We ran GW (G₀W₀@PBE) on 3R-MoS$_2$ ((0001) in-plane biaxial strain of -1%) and found that its calculated band gap E$_g$ is 1.24 eV.
We ran GGA-PBEsol on 4H-ZnS in P63mc (started as P63mc (form 2)) and found that its calculated density is 4.216 g/cc, its average nearest-neighbor distance ⟨d$_{NN}$⟩ is 2.318 Å, its lattice parameter a is 3.783 Å, its c-axis lattice parameter is 12.38 Å and its shortest Zn nearest-neighbor distance is 2.317 Å. As measured, ZnS (P63mc) has a = 3.814, c = 12.46 Å (4H). As measured, ZnS (phase not stated) has a density of 4.09 g/cm³ (300 K).
When ordered In$_{0.2}$Al$_{0.8}$ in R$\bar{3}$m is calculated with LDA (VWN), the calculated band gap E$_g$ is 0.00 eV.
When YLuSi2O7 in C2 is calculated with MACE-MPA-0+D3(BJ) (machine-learned potential), the Voigt–Reuss–Hill shear modulus is 63.53 GPa and the Young's modulus (Voigt–Reuss–Hill average) is 166.2 GPa.
When InAlTe$_3$ in P6$_3$/mmc is calculated with SevenNet-0 (machine-learned potential), the Voigt–Reuss–Hill shear modulus is 4.46 GPa, the Young's modulus (Voigt–Reuss–Hill average) is 12.92 GPa, the second-order elastic constant C$_{11}$ is 46.47 GPa, the second-order elastic constant C$_{12}$ is 45.11 GPa, the second-order elastic constant C$_{13}$ is 30.10 GPa and the second-order elastic constant C$_{33}$ is 69.31 GPa.
We ran MACE-MPA-0 (machine-learned potential) on MnP-type PdSi and found that its V/N is 14.7 Å3/atom. In the lab, it shows a volume of 14.51 Å³/atom (diffraction).
When ordered Mg$_{0.125}$Zn$_{0.875}$S in P3m1 is calculated with GGA-PBE, the lattice parameter a is 7.742 Å, the c-axis lattice parameter is 6.335 Å, the calculated density is 3.729 g/cc, the average nearest-neighbor distance ⟨d$_{NN}$⟩ is 2.363 Å, the shortest S nearest-neighbour distance is 2.349 Å and the maximum first-shell S–neighbour separation r$_{max}$ is 2.453 Å.
When MoRu2Al in Fm-3m (at 6 GPa) is calculated with PET-OMat-S (machine-learned potential), the wavenumber of the lowest-lying optical phonon at the Brillouin zone centre (negative if imaginary) is 186.9 cm-1.
We ran GGA-PBE on Li6ZnO4 in P42/nmc (remark: without LO-TO splitting) and found that its highest-frequency Γ mode without LO–TO splitting is 668 cm-1.
When Sc$_2$AlGaSiO$_8$ in Cm is calculated with PBE0, the calculated smallest valence-to-conduction band gap at the same k-point is 6.424 eV.
When In3GaSe4 in P3m1 is calculated with PBE+D3(BJ), the E$_f$ is -0.48 eV atom⁻¹.
We ran PBE+D3(BJ) on ordered Mo$_{0.25}$W$_{0.75}$S$_2$ in Imm2 and found that its lattice parameter a is 3.153 Å, its unit-cell edge length b is 24.23 Å, its c-axis lattice parameter is 5.461 Å, its calculated density is 7.196 g/cc and its average nearest-neighbor distance ⟨d$_{NN}$⟩ is 2.404 Å.
When hcp Ru ((10$\bar{1}$0) in-plane biaxial strain of +1.5%) is calculated with PET-OMAD-S (machine-learned potential), the wavenumber of the lowest-lying optical phonon at the Brillouin zone centre (negative if imaginary) is 198.0 cm-1.
When Ge$_4$S$_2$SeTe in Pm ((001) in-plane biaxial strain of -2%) is calculated with DFT-LDA, the calculated band gap E$_g$ is 0.00 eV.
When Na2NbSbO6 in R-3 (R-3 order with 100% unlike pairs) is calculated with revTPSS (remark: doubtful: it includes the strain energy of another functional's geometry), the E − E(R3 ordering) is 2.365 meV per atom.
When ZnCdSSe in R3m is calculated with GGA-PBEsol, the directionally averaged hole effective mass (harmonic mean) is 0.238 m_e.
When FeCo$_4$ in C2/m is calculated with GGA-PBEsol, the lattice parameter a is 8.141 Å, the unit-cell edge length b is 2.467 Å, the c-axis lattice parameter is 6.031 Å, the calculated density is 9.171 g/cc, the average nearest-neighbor distance ⟨d$_{NN}$⟩ is 2.432 Å and the lattice angle β of the conventional cell is 119.3 deg.
We ran RPBE on Cu$_3$NbSe$_3$S in R3m ((11$\bar{2}$0) biaxial strain, ε$_∥$ = +2%, ε$_⊥$ = 0) and found that its directionally averaged hole effective mass (harmonic mean) is 0.684 m_e.
We ran rigid-ion Morse (force field) on Mg2Zn3O5 in Imm2 (-3% uniaxial strain along [100]) and found that its strain-induced change in total energy is 3.466 meV per atom and its longitudinal stress in uniaxial tension (+) or compression (−) is -3.242 GPa.
When CaAl$_2$ in I4/mmm is calculated with LAK, the V/N is 21.9 Å3/atom. Measurements on CaAl2 (Fd-3m) find a volume of 21.49 Å³/atom (diffraction).
When Rb$_2$Au$_2$I$_5$Cl in Cm ((100) in-plane biaxial strain of -3%) is calculated with r2SCAN meta-GGA, the V/N is 38.1 Å3/atom.
We ran GFN1-xTB (tight binding) on Ga$_3$P$_2$As in P3m1 (+0.75% [0001] uniaxial strain) (remark: without LO-TO splitting) and found that its highest-frequency Γ mode without LO–TO splitting is 322 cm-1.
When Bi2Sb2S3Te3 in R3m is calculated with rev-vdW-DF2 (remark: doubtful: the k-points may have missed a band edge, or a crossing of bands), the electron band mass is 0.65 m_e.
When Hf3Zr2Si4N in R3m is calculated with vdW-DF, the DOS within ~0.2 eV of E$_F$ is 0.434 states/eV per atom.